Simulation summary

Task: estimate the CHGNet 0.3.0 (machine-learned potential) result for VFe4AlSi2 (R3m, #160) (uniaxially strained by -2.4% along [0001]).
Answer: atomic volume 11.0 Å^3/atom

Task: estimate the DFT (PBEsol) result for Y3RuPb3Ge2 (P-62m, #189).
Answer: lowest ω_opt(Γ) (< 0 if imaginary) 68.51 cm^-1

Task: estimate the DFT (PBEsol) result for Ni2Fe2Co2Pd (Pm, #6) (Pm atomic arrangement with 42% mixed pairs).
Answer: atomic volume 11.4 Å^3/atom

Q: What does HSE12 give for TaMo15 (Pm-3m)?
A: The atomic volume is 15.5 Å^3/atom.

Task: estimate the MEAM (force field) result for TiPt8 (I4/mmm) (-2% uniaxial strain along [110]).
Answer: atomic volume 15.1 Å^3/atom
When unstrained TiPt8 (I4/mmm) is measured, the volume is 14.96 Å³/atom (diffraction).

Task: estimate the hybrid DFT (HSE06) result for GdCuSTe (R-3m, #166) (uniaxially strained by +0.5% along [0001]).
Answer: calculated energy gap 1.73 eV

Q: What does DFT (r2SCAN) give for Ti3AlN (Pm-3m) (+3.6% uniaxial strain along [001])?
A: The volumetric mass density is 4.373 g/cm^3, the average nearest-neighbor distance is 2.216 Å, the smallest first-neighbour distance of nitrogen is 2.027 Å, the longest N bond length in the first coordination shell is 2.132 Å and the avg. transverse strain εT is -1.526 %.

Task: estimate the MACE-MPA-0 (machine-learned potential) result for MnZn (P4/mmm) (on the lattice of MnAl) (remark: doubtful: it relaxed to a cell whose proportions differ from the given one's by over 8%).
Answer: bulk modulus K 121 GPa

Task: estimate the PET-OMat-S (machine-learned potential) result for Na2TlBr3 (Immm, #71).
Answer: heat of formation -1.44 eV atom⁻¹

Q: What does hybrid DFT (HSE06) give for Ca3MnN3 (Cmcm, #63) (remark: not the ground state)?
A: The magnetic moment per atom is 0.29 μB per atom.

Q: What does DFT (LDA) give for YTi3N4 (P63/mmc, #194)?
A: The N(E) within ~0.4 eV of EF is 0.367 states/eV per atom.

Task: estimate the SOGGA result for Ba3In2As2P2 (Cm).
Answer: atomic volume 28.9 Å^3/atom